Simulation summary

PBEsol gives perovskite O₃VY (Pnma, no. 62) a DOS near E_F (about ±0.4 eV) of 0.476 states/eV per atom, a spin polarisation near the Fermi level of 97.00 % and a largest atomic spin magnetic moment of 1.536 μB. Experimentally, O3VY (Pnma) has an ordered moment of 1.72 μB (low-temperature perovskite phase (below 75 K), single crystal, for V, neutron diffraction magnetic refinement).
HSE06 predicts that a tellurium atom occupying a sulfur lattice site (TeS) (next to 1 Ag and 3 In) in AgInS₂ (silver indium sulfide) (Pmn2₁, no. 31) (1 of 16 replaced) has a DOS near E_F (about ±0.4 eV) of 0.016 states/eV per atom.
PBEsol predicts that CGeSi₄Sn₂ (Pm, no. 6) has a DOS near E_F (about ±0.4 eV) of 0.170 states/eV per atom.
WC gives Au₅Pd (P2/m, no. 10) a DOS near E_F (about ±0.4 eV) of 0.305 states/eV per atom.
r2SCAN gives a phosphorus atom occupying a carbon lattice site (PC) (site 1 of 4) in C₄Ge₇Si₅ (P1, no. 1) (1 of 8 replaced) a DOS near E_F (about ±0.4 eV) of 0.148 states/eV per atom.
rVV10 predicts that Hf3TaS7Se (P3m1) has a DOS near E_F (about ±0.4 eV) of 0.255 states/eV per atom.
PBEsol gives a zirconium atom occupying a niobium lattice site (ZrNb) in NbSnTi₂ (P4₂/mmc, no. 131) (1 of 8 replaced) a DOS near E_F (about ±0.4 eV) of 1.387 states/eV per atom.
r2SCAN predicts that Ru₄ScV₃ (P4/mmm, no. 123) has a DOS near E_F (about ±0.4 eV) of 1.160 states/eV per atom.
HSE06 predicts that a neutral Sn-on-Ga antisite (4-fold site) in Sr2Rh4Ga3Sn (P-4m2) (30-atom cell) has a DOS near E_F (about ±0.4 eV) of 0.381 states/eV per atom.
PBEsol gives La substituting for Ca in CaY2HfAs4 (P2/m) (1 in 4) a DOS near E_F (about ±0.4 eV) of 0.169 states/eV per atom.
r2SCAN predicts that a neutral Zr vacancy in Sc2HfZr4Ti (P4/mmm) (32-atom cell) has a DOS near E_F (about ±0.4 eV) of 1.380 states/eV per atom.
r2SCAN gives BaBi₂Mn₂ (I4/mmm, no. 139) (remark: not the ground state) a DOS near E_F (about ±0.4 eV) of 0.540 states/eV per atom, a spin polarisation near the Fermi level of -44.88 % and a largest atomic spin magnetic moment of 4.516 μB. Experiment gives it an ordered moment of 3.83 μB (ThCr2Si2-type, single crystal, for Mn, 4 K, single-crystal neutron diffraction).